Hf2Pd in I4/mcm, no. 140 by r2SCAN -> ΔEf -0.45 eV atom⁻¹
BaLaMnO4 in I4mm, no. 107 by PBEsol+SOC -> density of states within about 0.2 eV of the Fermi energy 0.161 states/eV per atom, highest spin magnetic moment among all atomic sites 3.574 μ_B, magnitude of the largest atomic orbital magnetic moment 0.014 μ_B
AgInTe2 in I-42d, no. 122, at 1.5 GPa by HISS (remark: without LO-TO splitting) -> highest optical phonon frequency at Γ 181 1/cm; vs experimental value: AgInTe2 (I-42d) at ambient pressure: highest zone-centre phonon = 168 cm⁻¹ (far-infrared reflectivity)
AlSiP in P3m1, no. 156 by r2SCAN -> lattice parameter a 3.864 Å, c-axis length 9.530 Å, ρ_calc 2.319 g/cm^3, mean nearest-neighbour (NN) spacing 2.338 Å
In2Al3PAs4 in I-4m2, at 8 GPa by HSE06 -> calculated smallest direct gap 1.906 eV
ordered GaP0.75As0.25 in P3m1, no. 156, +0.5% biaxial strain in the (11-20) plane by r2SCAN -> mean atomic volume 21.0 Å^3/atom
Ra2LaRuO6 in Fm-3m, no. 225 by PBEsol (remark: not the ground state; doubtful: two programs disagree under PBEsol) -> highest spin magnetic moment among all atomic sites 1.639 μ_B
Sc6O in P-31m, no. 162 by HSE06 -> mean atomic volume 21.1 Å^3/atom
SrC2-I, -1.2% biaxial strain in the (110) plane by r2SCAN -> mean atomic volume 18.7 Å^3/atom; vs experimental value: unstrained SrC2 (I4/mmm): volume = 19.09 Å³/atom (diffraction)
SrCoF6 in R-3m, no. 166, +2.25% uniaxial strain along [1-100], other dimensions held by PET-OMat-S (machine-learned potential) -> frequency of the lowest Γ-point optical mode (negative values denote imaginary frequencies) -37.80 1/cm
SiC in P4_2/mnm, no. 136, -3% uniaxial strain along [100] by r2SCAN (remark: without LO-TO splitting) -> highest optical phonon frequency at Γ 942 1/cm; vs experimental value: unstrained SiC (3C (zinc blende), F-43m): highest zone-centre phonon = 797.5 cm⁻¹ (292 K, FTIR reflectance)
HfSn3SSe7 in P3m1, -2.4% biaxial strain in the (0001) plane by HSE06+D3(BJ) -> calculated smallest direct gap 1.446 eV, E(ε) − E(0) 13.61 meV per atom, ⟨σ∥⟩ (tension positive) -3.932 GPa